DFT results

When RhMnSi [Pnma] is calculated with r²SCAN, the largest atomic moment is 3.76 μB, the magnetisation is 1.07 T, the size of the spin polarisation at Fermi level is 7 % and the lead of parallel spins over the best other order is 4 meV per magnetic atom.
We ran r2SCAN+rVV10 on LaHfSbO6 [P312] and found that its elongation of the equilibrium shape is 1, its flatness of the equilibrium shape is 1.23, its mean surface energy of the equilibrium shape is 1.26 J/m², its formation energy of a 5 nm particle is -2.852 eV per atom and its sphericity of the equilibrium shape is 0.924.
When Hf3SnO8 [P2] is calculated with DD-RSH-CAM with spin-orbit coupling, the calculated excess of the least direct gap over the band gap by DD-RSH-CAM is 0.12 eV.
We ran r²SCAN on Li3CoMn2O6 [C2] and found that its volume is 8.8 Å³/atom.
When P on Te's site in Mg4CdTe5 [P3m1] is calculated with r2SCAN+rVV10, against HSE06's band edges, the defect's acceptor level, above the valence-band top is 0.59 eV and the defect's deepest level, from the nearer band edge is 0.59 eV.
When Ba16Hf3Ti12SiO48 [R3m] (no spin) is calculated with HSE06, the density is 6.50 g/cm³.
When α-thorium disilicide is calculated with r²SCAN, the density is 7.78 g/cm³, the energy above competing phases is 14 meV/atom, the cohesive energy is 5.70 eV/atom and the states at Fermi level is 0.68 per eV per atom. Experimentally, it has a density of 7.79 g/cm³ (α, tetragonal, theoretical density).
When NiSr23Ba8O32 [Pmmm] is calculated with r²SCAN, the largest atomic moment is 1.58 μB, the magnetisation is 0.00 T and the lead of parallel spins over the best other order is -3 meV per magnetic atom.
We ran r2SCAN+rVV10 on Pd_{i} in Sr3Cs2Cl8 [C2/m] and found that its volume that one added Pd atom takes up is -184.7 Å³ and its change of the cell's net moment with one Pd atom added is 0.00 μB.
We ran r²SCAN on C_{i} in ordered Ga0.5Al1.5O3 [R-3] and found that its binding energy of one added C atom is -8.15 eV, its volume that one added C atom takes up is 18.3 Å³ and its change of the cell's net moment with one C atom added is 0.00 μB.
We ran G0W0 with spin-orbit coupling on LaSb3Se6 [P2_1/m] and found that its calculated band gap is 1.19 eV.
We ran r2SCAN+rVV10 on InCo2Th2 [Cmmm] and found that its shear modulus is 37 GPa and its Young's modulus is 99 GPa.
When Ga2MgTe4(211) [I-4] is calculated with r²SCAN, the surface energy is 0.40 J/m2.
When SrO [P63/mmc] is calculated with r²SCAN, the energy of formation is -2.89 eV/atom. In the lab, SrO (Fm-3m) shows a formation enthalpy of -592 kJ/mol (298 K, Kubaschewski thermochemical tables).
We ran r²SCAN on antiperovskite Sr3SbN [Pm-3m] and found that its net moment is 0.00 μB/atom.
We ran r²SCAN on SnSc2Te4 [R-3m] and found that its density is 5.37 g/cm³, its energy above competing phases is 70 meV/atom and its cohesive energy is 3.95 eV/atom.
When Cu4ScLa(10-13) [P6/mmm] is calculated with r²SCAN, the surface energy is 1.28 J/m2.
We ran HSE06 on CdLu2Se4 [Fd-3m] and found that its calculated band gap is 1.51 eV.
When Ti5P3 [P63/mcm] is calculated with r²SCAN, the elongation of the equilibrium shape is 1, the flatness of the equilibrium shape is 1.17, the share of the equilibrium shape on its main form of face is 45.9 %, the mean surface energy of the equilibrium shape is 1.69 J/m², the formation energy of a 5 nm particle is -1.011 eV per atom and the sphericity of the equilibrium shape is 0.94.
We ran r2SCAN+rVV10 on In4Se3S2 [C2/m] and found that its bulk modulus is 26 GPa.
When Co5Fe6Mn [Cmmm] is calculated with r²SCAN, the shear modulus is 100 GPa and the Young's modulus is 254 GPa.
We ran r2SCAN+rVV10 on Sn2BeMgAs4(102) [I-42m] and found that its ionization energy is 5.35 eV.
When BaEr2CoO5 [Immm] is calculated with r2SCAN+U, the volume is 13.5 Å³/atom. Experiment gives it a volume of 13.67 Å³/atom (diffraction).
We ran r²SCAN on V15SbSi8O56 [R3] and found that its net moment is 0.00 μB/atom.
When strontium metaplumbate(101) [P-1] is calculated with r²SCAN (remark: perhaps lowered by a distortion), the surface energy is 0.71 J/m2.
We ran the study of a defect in DD-RSH-CAM (with r2SCAN+rVV10's lattice and size correction) on P_{i} in ordered Hg0.25Zn0.75Te [Pmn2_1] and found that its defect's donor level by DD-RSH-CAM, below the conduction-band bottom is 1.20 eV, its defect's acceptor level by DD-RSH-CAM, above the valence-band top is 0.91 eV and its defect's deepest level by DD-RSH-CAM, from the nearer band edge is 0.91 eV.
We ran r²SCAN on Ga5Ba3 [P6_3/mmc] and found that its bulk modulus is 37 GPa.
We ran r2SCAN+rVV10 on InZr2N(10-10) [P6_3/mmc] and found that its surface energy is 1.72 J/m2.
We ran r²SCAN on Al2PrSi2(10-12) [P-3m1] and found that its work function is 4.19 eV.
When VMgO2 [R-3m] is calculated with r2SCAN+U, the net moment is 0.00 μB/atom.
We ran r2SCANh on MgCa7Ge16O40 [Cm] and found that its volume is 10.7 Å³/atom.
We ran the study of adsorption in HSE06 (starting from r2SCAN+rVV10's structures) on AuRb4S(001) [P4/nmm] (slab: large) and found that its adsorption energy of CO by HSE06 is 0.11 eV.